Calculated properties

When YAlO3 (P63/mmc) is measured, the volume is 12.34 Å³/atom (diffraction). We ran a learned potential, at 300 K with vibrations, on a structure that the potential relaxed and DFT didn't on YAP (YAlO₃) and found that its vibrationally corrected equilibrium volume at room temperature (machine learning interatomic potential) is 10.18 Å³ per atom. We ran a learned potential, at 300 K with vibrations, on a structure that the potential relaxed and DFT didn't on tetragonal CuZn₂GaTe₄ (I4̄2m) and found that its vibrationally corrected equilibrium volume at room temperature (machine learning interatomic potential) is 27.73 Å³ per atom.